First-principles data

Within HSE06 hybrid DFT, the scandium niobium sulfide ScNbS4 (P2/c, No. 13) is found to have a computed energy gap of 0.92 eV. Y4P3Sb (Cmmm, No. 65) (lattice fixed to that of Y4As3Sb) was studied in r2SCAN meta-GGA, where its computed energy gap equals 0.00 eV. Within HISS+SOC, CaRhSiN (P4/nmm, No. 129) is found to have a computed energy gap of 0.00 eV. Within revM06, SrSiN2 (I-42d, No. 122) (lattice fixed to that of SrGeN2) is found to have a computed energy gap of 6.02 eV. Experimentally, unstrained SrSiN2 (P21/c) has a band gap of 4.2 eV (powder, diffuse reflectance). Within DD-r²SCANH, Cd2HgZnS4 (P-4m2) (on the lattice of Cd2HgZnSe4) is found to have a computed energy gap of 1.69 eV. Within DFT (PBEsol), Zr2Te3SeCl4 (Cm, No. 8) (remark: doubtful: it relaxed to a cell whose proportions differ from the given one's by over 8%) is found to have a computed energy gap of 0.30 eV. HfAuAl (F-43m) (+1% biaxial strain in the (001) plane) was studied in WC, where its computed energy gap equals 0.57 eV. B20 nickel monosilicide (under biaxial strain of -1% in the (001) plane) was studied in r2SCAN meta-GGA, where its computed energy gap equals 0.00 eV. Experimentally, unstrained NiSi (Pnma) has a band gap of 0 eV (metallic, no gap). Within PBEsol+DMFT, Ti5Mo (Cmmm) is found to have a computed energy gap of 0.00 eV. Within r2SCAN meta-GGA, Cd4MgSe4Te (Imm2, No. 44) is found to have a computed energy gap of 1.18 eV. the indium gallium antimonide In3GaSb4 (R3m, No. 160) was studied in rev-vdW-DF2, where its computed energy gap equals 0.00 eV. Within DFT (PBEsol), the Ti-Rh compound Ti2Rh (I4/mmm, No. 139) (under biaxial strain of -0.5% in the (100) plane) is found to have a computed energy gap of 0.00 eV. When unstrained Ti2Rh (phase not stated) is measured, the band gap is 0 eV (a metal, no gap). Within GLLB-SC, GaAl2BP4 (Pm, No. 6) is found to have a computed energy gap of 1.74 eV. Within DFT (PBEsol), YNi2Cu4 (I4/mmm) (on the lattice of YNi2Zn4) is found to have a computed energy gap of 0.00 eV. Within r2SCAN meta-GGA, the magnesium titanium tin oxide Mg2TiSnO6 (R3, No. 146) is found to have a computed energy gap of 3.73 eV. SrCaS2O8 (P-3m1, No. 164) was studied in RS-DDH, where its computed energy gap equals 9.42 eV.